First-principles data

PtSbSc (F-43m), fixed ScNiSb cell by HSE06 => calculated smallest valence-to-conduction band gap at the same k-point 2.651 eV
cubic BAs (F-43m), +4.5% uniaxial strain along [111] by GW (G0W0 from PBEsol) => calculated smallest valence-to-conduction band gap at the same k-point 3.180 eV [experiment: unstrained BAs (F-43m): smallest direct gap 4.12 eV (298 K, ellipsometry)]
zinc-blende CdSe (F-43m), +2.4% biaxial strain in the (001) plane, other dimensions held by vdW-DF-cx => calculated smallest valence-to-conduction band gap at the same k-point 0.439 eV [experiment: unstrained CdSe (zincblende, F-43m): band gap 1.7 eV (300 K)]
rock-salt BaS, -0.75% (111) biaxial strain by PBE0 => calculated smallest valence-to-conduction band gap at the same k-point 4.024 eV [experiment: unstrained BaS (NaCl structure, Fm-3m): smallest direct gap 3.94 eV (2 K, at X)]
rock-salt FNa, under uniaxial strain of -3% in the [110] direction, other dimensions fixed by GW (G0W0 from PBEsol) => calculated smallest valence-to-conduction band gap at the same k-point 10.78 eV [experiment: unstrained FNa (Fm-3m): band gap 11.9 eV]
CuAu-ordered AlGaN<sub>2</sub> (P-4m2) by HSE06@PBE => calculated smallest valence-to-conduction band gap at the same k-point 4.176 eV
NaTaN2 (R-3m) by PBE => calculated smallest valence-to-conduction band gap at the same k-point 1.864 eV
OZn (F-43m), under uniaxial strain of -4.5% in the [111] direction, other dimensions fixed by GW (G0W0 from PBE) => calculated smallest valence-to-conduction band gap at the same k-point 1.884 eV [experiment: unstrained OZn (zinc blende, F-43m): band gap 3.27 eV]
BeTe (F-43m), ε_[111] = -1%, uniaxial by PBE+D3(BJ) => calculated smallest valence-to-conduction band gap at the same k-point 3.795 eV [experiment: unstrained BeTe (F-43m): smallest direct gap 4.2 eV]
C<sub>2</sub>SiTi (P-4m2) by HSE06 => calculated smallest valence-to-conduction band gap at the same k-point 1.061 eV
half-Heusler LiZnAs (F-43m) by r2SCAN => calculated smallest valence-to-conduction band gap at the same k-point 1.229 eV [experiment: band gap 1.5 eV (direct)]
KLaTe2 (R-3m) by LDA => calculated smallest valence-to-conduction band gap at the same k-point 1.929 eV
CCaN<sub>2</sub> (R-3m), fixed CdCN<sub>2</sub> cell by LDA => calculated smallest valence-to-conduction band gap at the same k-point 4.052 eV
zinc-blende AlAs (F-43m), ε_[001] = +1%, uniaxial by PBE0 => calculated smallest valence-to-conduction band gap at the same k-point 3.486 eV [experiment: unstrained AlAs (zincblende, F-43m): smallest direct gap 2.95 eV (300 K)]
Cd<sub>2</sub>Te<sub>3</sub>Zn (I-4m2) by LDA => calculated smallest valence-to-conduction band gap at the same k-point 0.732 eV
HgO<sub>2</sub>Rb<sub>2</sub> (I4/mmm) by PBE => calculated smallest valence-to-conduction band gap at the same k-point 2.238 eV
Li<sub>2</sub>O (Fm-3m) by PBEsol => calculated smallest valence-to-conduction band gap at the same k-point 5.380 eV
Be<sub>2</sub>CaP<sub>2</sub> (P-3m1), fixed CaBe<sub>2</sub>As<sub>2</sub> cell by GW (G0W0 from PBE) => calculated smallest valence-to-conduction band gap at the same k-point 2.753 eV
zinc-blende BP (F-43m), +1.5% (110) biaxial strain by PBEsol => calculated smallest valence-to-conduction band gap at the same k-point 3.061 eV [experiment: BP (F-43m): smallest direct gap 4.25 eV (film, photo- and electroreflectance)]
B1 FK by PBE => calculated smallest valence-to-conduction band gap at the same k-point 5.962 eV [experiment: band gap 10.8 eV (rock salt, mostly low-temperature values)]
BLiO<sub>4</sub>Si (I-4), under 10 GPa by PBEsol+D3(BJ) => calculated smallest valence-to-conduction band gap at the same k-point 7.596 eV
wurtzite MgTe (P63mc) by r2SCANh => calculated smallest valence-to-conduction band gap at the same k-point 3.669 eV [experiment: band gap 3.49 eV (β, wurtzite, direct)]
CdS<sub>2</sub>Zn (P3m1) by PBEsol => calculated smallest valence-to-conduction band gap at the same k-point 1.315 eV
cubic NaO4Cl (F-43m) by HSE06@PBE => calculated smallest valence-to-conduction band gap at the same k-point 6.352 eV